Simulation summary

Formula; Symmetry; System; Theory; Remark; Result; lab value
BSiAsN4; R3; -; HSE06; -; "density 3.143 g cm⁻³; mean NN distance 1.523 Å; a-axis length 4.689 Å; cell length c 14.14 Å; average nearest-neighbor distance at the 4-coordinate As site 1.769 Å"; -
brookite TiO2; Pbca; -; r2SCAN+D3(BJ)-ATM; -; volume per atom 10.7 Å3/atom; volume 10.72 Å³/atom (diffraction)
K3Cl2Br; P-3m1; -; WC; doubtful: it includes the strain energy of another functional's geometry; formation energy per atom -2.06 eV atom⁻¹; -
Ba2Sr2ZnAu; P-4m2; -; r²SCAN; -; formation energy per atom -0.26 eV atom⁻¹; -
Na4H2O2BrCl; Pm; -2% uniaxial strain along [010]; PBEsol; -; "energy difference ΔE with respect to the unstrained lattice 1.181 meV per atom; σ (uniaxial, tension positive) -1.208 GPa"; -
Mg2Sb2S4BrCl; Cm; -; HSE06; -; volume per atom 23.5 Å3/atom; -
Bi2GeO5; Cmc21; +1.5% biaxial strain in the (100) plane, other dimensions held; r²SCAN; without LO-TO splitting; highest Γ-point phonon frequency 859 cm⁻¹; -
HfPbSe3Te; P3m1; -; r2SCAN+rVV10; -; volume per atom 28.0 Å3/atom; -